Calculated properties

Compound & Symmetry & Case & Functional & Remark & Result & experiment \\
\hline
LaSi & Cmcm & - & DFT (r2SCAN) & - & shear modulus 45 GPa; Young's modulus 110 GPa & - \\
Na2 O4 Sn1 Zn1(010) surface & Pc & - & DFT (r2SCAN) & - & surface energy 0.61 J/m² & - \\
YAl3Te6 & P2/m & - & r2SCAN+rVV10 & - & net magnetic moment 0.00 μB per atom & - \\
Ge1 Hf1 O6 Sr2 & I4/m & - & DFT (r2SCAN) & - & net magnetic moment 0.00 μB per atom & - \\
Fe4 In1 Mn2 Sc1 Sn5 & Amm2 & - & DFT (r2SCAN) & the magnetic order is undecided & largest atomic moment 3.42 μB; magnetisation 0.00 T; size of the spin polarisation at Fermi level 0.00 %; lead of parallel spins over the best other order -3.4 meV per magnetic atom & - \\
Mo3 O16 Sb1 Sn3 V1 & Pm & - & DFT (r2SCAN) & - & net magnetic moment 0.00 μB per atom & - \\
Ba1 O6 Pa2 & Pnma & - & DFT (r2SCAN) & - & bulk modulus 94 GPa & - \\
Ag1 Au3 Cu4(100) surface & I4/mmm & - & DFT (r2SCAN) & - & work function 4.60 eV & - \\
Ba10Au3I17 & P21/m & - & r2SCAN+rVV10 & - & volume 40.1 Å³ per atom & - \\
B2 Pa1 Tc3(11$\bar{2}$1) surface & P6/mmm & - & DFT (r2SCAN) & - & work function 4.07 eV & - \\
Ga2 Se1 Te1 & P6$_3$mc & start: r²SCAN & GW (G0W0@r2SCAN) & - & theoretical band gap 1.53 eV & GaTe0.5Se0.5 (alloy, monoclinic, C2/m): band gap 1.8 eV (nanostructure, photoluminescence) \\
Mn(H2PO4)2 & C2/c & - & r2SCAN+U+rVV10 & - & formation energy -1.88 eV per atom & - \\
C2 Nb1 Ti2(11$\bar{1}$) surface & C2/c & - & DFT (r2SCAN) & - & surface energy 2.48 J/m² & - \\
Cu1 Nb1 Rb2 Te4 & Fddd & - & r2SCAN+rVV10 & - & volume 36.0 Å³ per atom & - \\
Mg2 P2 Sn1 & P$\bar{3}$m1 & - & r2SCAN+rVV10 & - & formation energy -0.44 eV per atom & - \\
Li2SrGeTe4 & I-42m & - & r2SCAN+rVV10 & - & bulk modulus 30 GPa & - \\
Cd1 Ge1 K2 Se4 & I$\bar{4}$2m & - & hybrid DFT (HSE06) & - & theoretical least direct gap 2.82 eV; theoretical band gap with spin-orbit coupling 2.54 eV & - \\
Mg$_{11}$Al$_2$O$_2$(NH)$_2$(CN$_2$)$_9$Cl$_2$ & P$\bar{3}$m1 & - & hybrid DFT (HSE06) & - & theoretical least direct gap 0.88 eV & - \\
Zn6As3Br2Cl & Pbam & (010) surface & r2SCAN+rVV10 & - & ionization potential 5.62 eV & - \\
N3 Rb1 Zr2 & I4/mmm & - & hybrid DFT (HSE06) & - & theoretical least direct gap 2.08 eV; density 5.40 g/cm³ & - \\
Co6 Mn5 Si1 & Immm & - & DFT (r2SCAN) & - & bulk modulus 215 GPa & - \\
AgTa3Se6 & Cmc21 & - & DFT (r2SCAN) & - & theoretical band gap 0.00 eV & - \\
F3 Li7 O2 & I4/mmm & - & r2SCAN+rVV10 & - & formation energy -2.39 eV per atom & - \\
Al6 La4 O16 Sr1 & Pm & - & DD-r2SCANH with spin-orbit coupling & - & theoretical band gap 6.45 eV & - \\